Simulation summary

Formula	Space group	Case	Functional	Remark	Result	lab value
Ge₄TeSe₃	R3m, no. 160	-	DFT (PBEsol)	-	lattice constant a 7.965 Å; lattice constant c 10.04 Å; density 5.914 g/cm³; mean distance to the nearest neighbour 2.678 Å; shortest distance from Ge to its first shell of neighbours 2.659 Å; longest distance from Ge to its first shell of neighbours 3.043 Å	-
InAlPAs	P3m1, no. 156	-1.6% biaxial strain in the (0001) plane	DFT (PBE)	-	lattice constant a 4.043 Å; lattice constant c 6.861 Å; density 4.236 g/cm³; mean distance to the nearest neighbour 2.483 Å; shortest distance from P to its first shell of neighbours 2.441 Å; longest distance from P to its first shell of neighbours 2.578 Å	-
Cu3S2Se	P-6m2	-	DFT (LDA)	-	density of states within about 0.4 eV of the Fermi level 0.311 states/eV per atom	-
B1 LiCl	-	-	BLYP	without LO-TO splitting	highest zone-center phonon frequency 118 cm⁻¹	LiCl (Fm-3m): highest zone-centre phonon = 201 cm⁻¹ (film, far-infrared transmission)
Cu3AgBr4	P-43m	+2% biaxial strain in the (001) plane, other dimensions held	GLLB-SC	-	calculated band gap 2.03 eV	-
PbSi₄C₄Sn	Imm2, no. 44	-	DFT (PBE)	-	formation energy 0.26 eV per atom	-
hexagonal WO3	P6/mmm	-	DFT (r2SCAN)	doubtful: it includes the strain energy of another functional's geometry	energy relative to the P4/nmm structure 35.84 meV/atom	-
rhombohedral BaTiO3	R3m	-	rigid-ion Morse (force field)	doubtful	energy relative to the Amm2 structure -0.01 meV/atom	-
wurtzite GaP	-	-	MS2	-	volume 20.7 Å³ per atom	GaP (F-43m): volume = 20.24 Å³/atom (diffraction)
Sc₂LuAlO₆	P-6m2, no. 187	at 16 GPa	DFT (PBE)	-	mean electron effective mass 0.54 electron masses	-
Ca2SbPO6	Fm-3m	at 12 GPa	DFT (PBE)	-	lattice constant a 7.691 Å; density 4.802 g/cm³; mean distance to the nearest neighbour 1.951 Å; shortest distance from Sb to its first shell of neighbours 2.144 Å; longest distance from Sb to its first shell of neighbours 2.144 Å; change in volume -6.476 %	-
A15 V₃Al	-	-	DFT (r2SCAN)	-	formation energy -0.16 eV per atom	-
Ga₂PAs	Ima2, no. 46	-	PET-OMat-S (machine-learned potential)	-	energy relative to the R3m order -0.777 meV/atom	-
InBN₂	R32, no. 155	-	DFT (LDA)	doubtful	density of states within about 0.4 eV of the Fermi level 0.122 states/eV per atom	-
Fe₅Co₂	Fmmm, no. 69	-	DFT (PBEsol)	-	volume 10.9 Å³ per atom	-
HfNb5N6	C2/m	-0.75% uniaxial strain along [100]	SevenNet-0 (machine-learned potential)	-	energy relative to the unstrained cell 0.412 meV/atom; uniaxial stress, positive in tension -1.592 GPa	-
Mg₂Zn₃O₅	Imm2, no. 44	-	DFT (PBEsol)	-	mean electron effective mass 0.24 electron masses	-
Hf5C3Ta2	C2/m	at 3 GPa	DFT (r2SCAN)	-	density of states within about 0.2 eV of the Fermi level 0.608 states/eV per atom	-
Li2TaNbO6	R3	-2.4% biaxial strain in the (0001) plane	PW91	-	calculated band gap 3.58 eV	-
Al₃PAs₂	P3m1, no. 156	-	GFN1-xTB (tight binding)	-	elastic constant C44 26.51 GPa; Poisson's ratio (Hill average) 0.303; Vickers hardness (empirical estimate) 4.692 GPa; longitudinal speed of sound in a polycrystal 5.710 km/s; transverse speed of sound in a polycrystal 3.038 km/s; elastic Debye temperature 363.3 K	-
B2 NiAl	Pm-3m, no. 221	-	PW91	-	volume 12.1 Å³ per atom	volume = 11.96 Å³/atom (diffraction)
zinc blende CdSe	F-43m, no. 216	-	hybrid DFT (HSE06)	-	calculated smallest direct gap 1.562 eV	band gap = 1.68 eV (zincblende, 300 K, direct)
CaZn3Te4	Amm2	-	MACE-MPA-0 (machine-learned potential)	without LO-TO splitting	highest zone-center phonon frequency 215 cm⁻¹	-
InGaAl₂N₄	Cm, no. 8	-	PBE+D3(BJ)	-	calculated band gap 1.85 eV	-
MgS	P6₃mc, no. 186	-	HSE06@PBE	-	calculated band gap 4.49 eV	-
Al₃V₂As₃	R32, no. 155	-	PET-OMat-S (machine-learned potential)	-	lowest optical phonon at the zone centre (negative if imaginary) 57.10 cm⁻¹	-
Ti2V2WMo	C2/m	-	DFT (PBE)	-	lowest optical phonon at the zone centre (negative if imaginary) 136.0 cm⁻¹	-
Mg₂Re₂O₇	Fd-3m, no. 227	-	PET-OMat-S (machine-learned potential)	-	shear modulus (Hill average) 70.01 GPa; Young's modulus (Hill average) 182.0 GPa; elastic constant C11 245.3 GPa; elastic constant C12 104.1 GPa; elastic constant C44 69.65 GPa; Poisson's ratio (Hill average) 0.299	-
rutile GeO2	P42/mnm	+0.8% uniaxial strain along [100]	GW (G0W0@PBEsol)	-	calculated band gap 3.65 eV	unstrained GeO2 (rutile, P42/mnm): band gap = 4.68 eV
CaZn3O4	Amm2	+2% biaxial strain in the (010) plane	DFT (PBEsol)	-	volume 13.8 Å³ per atom	-
AlSe	-	2D slab, +1.5% uniaxial strain along a shortest lattice vector, other dimensions held	DFT (PBEsol)	-	mean electron effective mass 0.33 electron masses	-
AlB2-type HfB₂	P6/mmm, no. 191	-3% uniaxial strain along [0001]	PET-OMat-S (machine-learned potential)	-	energy relative to the unstrained cell 11.13 meV/atom; uniaxial stress, positive in tension -12.04 GPa	-